{"compound": "ordered Mg0.25Zn0.75O", "space_group": "P3m1", "system": "neutral O monovacancy (site 1 of 4), calculated in a cell of 32 atoms", "method": "HSE06@PBE", "calculated largest eigenvalue gap in the neighborhood of the Fermi level [eV]": 2.038, "calculated energy separation between the highest filled and lowest empty states [eV]": 2.038, "lab value": "Mg0.25Zn0.75O (alloy, P63mc): band gap = 3.83 eV (film, optical absorption)"}
{"compound": "Cd2Pb3S3Te2", "space_group": "Cm", "method": "HSE06@PBE", "calculated largest eigenvalue gap in the neighborhood of the Fermi level [eV]": 0.921, "calculated energy separation between the highest filled and lowest empty states [eV]": 0.921}
{"compound": "BiNaTe2", "space_group": "R3m", "method": "SCAN", "calculated largest eigenvalue gap in the neighborhood of the Fermi level [eV]": 0.794, "calculated energy separation between the highest filled and lowest empty states [eV]": 0.794}
{"compound": "α-vanadium pentoxide", "space_group": "Pmmn", "system": "O-site N (1-fold site), dopant: N, 10%", "method": "HSE06", "calculated largest eigenvalue gap in the neighborhood of the Fermi level [eV]": 0.296, "calculated energy separation between the highest filled and lowest empty states [eV]": 0.000, "net magnetic moment of the simulation cell (spin only) [Bohr magnetons]": 1, "highest spin magnetic moment among all atomic sites [Bohr magnetons]": 0.776, "lab value": "undoped V2O5 (Pmmn): optical gap = 2.31 eV (powder, diffuse reflectance)"}
{"compound": "Al3Ga4As7", "space_group": "R3m", "system": "neutral Ga-on-As antisite defect (site 6 of 7), calculated in a cell of 56 atoms", "method": "r2SCAN", "calculated largest eigenvalue gap in the neighborhood of the Fermi level [eV]": 0.445, "calculated energy separation between the highest filled and lowest empty states [eV]": 0.000}
{"compound": "GaScZnO4", "space_group": "R3m", "method": "PBEsol", "calculated largest eigenvalue gap in the neighborhood of the Fermi level [eV]": 2.347, "calculated energy separation between the highest filled and lowest empty states [eV]": 2.347}
{"compound": "Zn3SSeTe", "space_group": "P3m1", "system": "neutral native S interstitial, calculated in a cell of 36 atoms", "method": "PBEsol", "calculated largest eigenvalue gap in the neighborhood of the Fermi level [eV]": 0.253, "calculated energy separation between the highest filled and lowest empty states [eV]": 0.253}
{"compound": "BaI2", "space_group": "P-62m", "method": "PBE0", "calculated largest eigenvalue gap in the neighborhood of the Fermi level [eV]": 4.546, "calculated energy separation between the highest filled and lowest empty states [eV]": 4.546}
{"compound": "GaBP2", "space_group": "R3m", "system": "neutral P-on-B antisite defect, calculated in a cell of 28 atoms", "method": "HSE06@PBE", "calculated largest eigenvalue gap in the neighborhood of the Fermi level [eV]": 0.884, "calculated energy separation between the highest filled and lowest empty states [eV]": 0.884}
{"compound": "thortveitite-type Mg2As2O7", "space_group": "C2/m", "method": "PBE", "calculated largest eigenvalue gap in the neighborhood of the Fermi level [eV]": 3.048, "calculated energy separation between the highest filled and lowest empty states [eV]": 3.048}
{"compound": "InGaAl2N4", "space_group": "P3m1", "system": "Zn substituting for Ga, 1 in 4", "method": "HSEsol", "calculated largest eigenvalue gap in the neighborhood of the Fermi level [eV]": 2.091, "calculated energy separation between the highest filled and lowest empty states [eV]": 0.000}
{"compound": "In2AlSc3N6", "space_group": "P31m", "system": "neutral Sc monovacancy, calculated in a cell of 36 atoms", "method": "PBEsol", "calculated largest eigenvalue gap in the neighborhood of the Fermi level [eV]": 0.996, "calculated energy separation between the highest filled and lowest empty states [eV]": 0.230}
{"compound": "ordered In0.5GaAl0.5O3", "space_group": "R3", "method": "BLYP", "calculated largest eigenvalue gap in the neighborhood of the Fermi level [eV]": 2.703, "calculated energy separation between the highest filled and lowest empty states [eV]": 2.703}
{"compound": "Na2AgBi3S6", "space_group": "P-1", "method": "HSE06@PBE", "calculated largest eigenvalue gap in the neighborhood of the Fermi level [eV]": 1.581, "calculated energy separation between the highest filled and lowest empty states [eV]": 1.581}
{"compound": "rhombohedral GeSe", "space_group": "R3m", "system": "neutral Ge vacancy, 32-atom cell", "method": "r2SCAN", "calculated largest eigenvalue gap in the neighborhood of the Fermi level [eV]": 0.532, "calculated energy separation between the highest filled and lowest empty states [eV]": 0.000, "lab value": "undoped GeSe (Pnma): band gap = 1.08 eV (powder, optical reflectance)"}
{"compound": "ordered Sb2S1.5Se1.5", "space_group": "Pm", "method": "r2SCAN+rVV10", "calculated largest eigenvalue gap in the neighborhood of the Fermi level [eV]": 1.094, "calculated energy separation between the highest filled and lowest empty states [eV]": 1.094, "lab value": "Sb2S1.5Se1.5 (alloy, Pnma): band gap = 1.33 eV (nanostructure, optical absorption)"}